[DFT-LDA] CPbSSn in #160 (remark: doubtful: the gap is so narrow that the bands may be crossed or inverted): calculated minimum direct energy gap = 0.634 eV
[GGA-PBEsol] LaNbO6Sr2 in #25, (001) in-plane biaxial strain of +1.5%: maximum distance from O to its first-shell neighbors = 2.369 angstrom, strain component in the direction normal to (001) = -2.089 %
[GGA-PBE] InN, (0001) in-plane biaxial strain of +2.4%: a-axis length = 3.669 angstrom, cell length c = 5.688 angstrom, crystal density = 6.453 g cm⁻³, average nearest-neighbor distance ⟨dNN⟩ = 2.203 angstrom, shortest In–neighbor distance in the first coordination shell = 2.203 angstrom, maximum distance from In to its first-shell neighbors = 2.213 angstrom; vs measured: unstrained InN (P63mc): density 6.88 g/cm³; unstrained InN (hexagonal, P63mc): a = 3.533, c = 5.693 Å
[vdW-DF-C09] Mo2Se3Te in P3m1, -0.5% uniaxial strain along [11-20]: calculated minimum direct energy gap = 1.085 eV; vs measured: Mo2Se3Te (alloy, P63/mmc): optical gap 1.42 eV (1 layer, photoluminescence peak)
[GGA-PBEsol] BiHf2KO6 in #123 (remark: doubtful): atomic volume = 13.8 Å^3/atom
[GGA-PBEsol] GaIr2Sn in #187: atomic volume = 17.7 Å^3/atom
[PET-MAD-S 1.6 (machine-learned potential)] Cs4I3PSn in #187: atomic volume = 57.2 Å^3/atom
[MACE-MPA-0 (machine-learned potential)] Mn2SSe in #166, (11-20) in-plane biaxial strain of +1.2% (remark: not the ground state): atomic volume = 18.8 Å^3/atom
[MACE-MPA-0 (machine-learned potential)] stannite Cu2MnSnS4 in I-42m: atomic volume = 20.6 Å^3/atom
[PBE+D3(BJ)] Ge3N4 in #159 (remark: doubtful: it includes the strain energy of another functional's geometry): formation energy from the elements = -0.09 eV/atom; vs measured: Ge3N4 (phase not stated): formation enthalpy -65.3 kJ/mol, or -0.0967 eV/atom (298 K)
[GGA-PBEsol] SrAuSi3 in I4mm, +2.25% biaxial strain in the (001) plane: D(E) averaged from about 0.2 eV below to about 0.2 eV above EF = 0.300 states/eV per atom, ⟨σ∥⟩ (tension positive) = 2.929 GPa
[PBE0] Pb2ZrTiO6 in Fm-3m, at 7.5 GPa: calculated minimum direct energy gap = 4.694 eV